{"formula": "hcp Co", "sg": "P63/mmc", "xc": "DFT (PBE)", "atomic volume [Å3/atom]": 11, "experiment": "volume 11.08 Å³/atom (diffraction)"}
{"formula": "B20 nickel monosilicide", "sg": "P213", "xc": "rev-vdW-DF2", "average DOS within approximately ±0.4 eV of the Fermi level [states/eV per atom]": 0.354}
{"formula": "orthorhombic iridium monosilicide", "case": "(001)-oriented surface, d_slab = 9.4 Å", "xc": "DFT (PBE)", "work function [eV]": 4.7, "experiment": "IrSi (Pnma): work function 5.08 eV (photoemission in UHV)"}
{"formula": "CoNi3Si8", "sg": "Pmmm", "case": "Fe substituting for Ni (site 1 of 2), 1 in 6", "xc": "DFT-LDA", "remark": "doubtful: it includes the strain energy of another functional's geometry", "substitution energy E_sub [eV]": -0.5}
{"formula": "CaFI", "sg": "P63/mmc", "case": "(11-20) surface, 11.0 Å film", "xc": "DFT-LDA", "electron affinity [eV]": 1.9}
{"formula": "rhombohedral iron(III) oxide", "sg": "R-3c", "case": "(0001)-oriented surface, d_slab = 8.8 Å", "xc": "PBE+U", "remark": "doubtful", "work function [eV]": 4.3, "experiment": "Fe2O3 (α, R-3c): work function 5.4 eV (single crystal, (0001) face, polished and annealed)"}
{"formula": "rhombohedral Nb2Si3C5", "sg": "R3m", "xc": "DFT (PBEsol)", "average DOS within approximately ±0.4 eV of the Fermi level [states/eV per atom]": 0.353}
{"formula": "InGaS2", "case": "sheet", "xc": "HSE06 hybrid DFT", "remark": "doubtful", "electron affinity [eV]": 4.3}